Calculated properties

HSE06@PBE predicts that a (001) film of zinc fluoride (≈8 Å thick, Zn → Hg substitution at the outermost Zn sites) has a calculated E<sub>gap</sub> of 4.66 eV.
DFT (PBEsol) predicts that indium antimonide (Pa-3) has a calculated E<sub>gap</sub> of 0.00 eV. Measurements on InSb (F-43m) find a band gap of 0.16 eV.
DFT-LDA predicts that GeBiSbTe4 (R3m) has a calculated E<sub>gap</sub> of 0.31 eV. Experimentally, GeBiSbTe4 (trigonal, R-3m) has a band gap of 0.2 eV.
DFT (PBEsol) gives a (110) film of SrHg (≈8 Å thick, Sr → Ba substitution at the outermost Sr sites) a calculated E<sub>gap</sub> of 0.00 eV.
PBE0@PBE predicts that Lu<sub>2</sub>TaNbO<sub>8</sub> (P2) has a calculated E<sub>gap</sub> of 6.57 eV.
PBEsol+SOC predicts that NbP (P-6m2) has a calculated E<sub>gap</sub> of 0.00 eV. Measurements on NbP (non-centrosymmetric tetragonal, I41md) find a band gap of 0 eV (metallic, no gap).
r2SCAN meta-GGA predicts that β-tungsten monoboride(001) (7.8-Å-thick slab) has a calculated E<sub>gap</sub> of 0.00 eV. In experiments on bulk WB (β, orthorhombic Bf CrB-type, Cmcm), the band gap is 0 eV (metallic, no gap).
DFT (PBEsol) gives the (010) surface of TaIrSi (Pnma) (7.6 Å film) a calculated E<sub>gap</sub> of 0.00 eV.
DFT (PBEsol) gives B<sub>2</sub>NP (P3m1) (remark: doubtful: the gap is so narrow that the bands may be crossed or inverted) a calculated E<sub>gap</sub> of 0.11 eV.
HSE06 hybrid DFT gives γ-triphosphorus pentanitride(100) (5.2-Å-thick slab) a calculated E<sub>gap</sub> of 1.88 eV. As measured, P3N5 (amorphous) has an optical gap of 5.1 eV (film, approximate value).
optB86b-vdW predicts that the (110) surface of Nb (Im-3m) (6.9 Å film) has a calculated E<sub>gap</sub> of 0.00 eV. Experiment gives bulk Nb (Im-3m) a band gap of 0 eV (a metal, no gap).
HSE06 hybrid DFT predicts that In<sub>2</sub>Al<sub>6</sub>As<sub>5</sub>N<sub>3</sub> (Pm) (remark: doubtful: the step to a band edge, which was taken from another method's bands, may not hold here) has a calculated E<sub>gap</sub> of 0.00 eV.
DFT (PBE) gives B4 magnesium oxide a calculated E<sub>gap</sub> of 3.27 eV. Experimentally, MgO (rock-salt, Fm-3m) has a band gap of 7.8 eV (approximate).
HSE06@PBE gives theta-alumina(100) (C2/m) (17.4-Å-thick slab) a calculated E<sub>gap</sub> of 6.04 eV. In experiments on bulk Al2O3 (θ, C2/m), the band gap is 7.4 eV.
revPBE predicts that t-hafnium oxide(100) (7.2-Å-thick slab) has a calculated E<sub>gap</sub> of 3.81 eV. In experiments on bulk HfO2 (phase not stated), the band gap is 5.8 eV (approximate).
DFT (PBE) predicts that the (001) surface of AuCu5 (P2/m) (12.8 Å film) has a calculated E<sub>gap</sub> of 0.00 eV.
DFT (PBEsol) gives Al<sub>2</sub>PSb (Cm) a calculated E<sub>gap</sub> of 0.30 eV.
DFT (PBE) gives the (10-10) surface of wurtzite AlN (P63mc) (5.4 Å film) a calculated E<sub>gap</sub> of 2.53 eV. When bulk AlN (2H, P63mc) is measured, the band gap is 6.2 eV (300 K).
DFT (PBE) predicts that PtPdSe<sub>4</sub>(010) (P2<sub>1</sub>/c) (11.8-Å-thick slab) (remark: doubtful: the gap is so narrow that the bands may be crossed or inverted) has a calculated E<sub>gap</sub> of 0.12 eV.
r2SCAN meta-GGA predicts that the (11-20) surface of Cd2SSe (R-3m) (7.9 Å film) has a calculated E<sub>gap</sub> of 0.60 eV.
r²SCAN+D3(BJ) predicts that Sb3GaSeS3Te2 (Cm) has a calculated E<sub>gap</sub> of 0.51 eV.
HSE06 hybrid DFT gives the (110) surface of GeSiO4 (I41md) (6.5 Å film) a calculated E<sub>gap</sub> of 4.83 eV.
optB88-vdW predicts that the (100) surface of LiBiSeTe (Pmn21) (8.9 Å film) has a calculated E<sub>gap</sub> of 0.59 eV.
PBE+D3(BJ) gives Ta<sub>2</sub>Br<sub>5</sub>Cl<sub>3</sub> (Cm) a calculated E<sub>gap</sub> of 0.92 eV.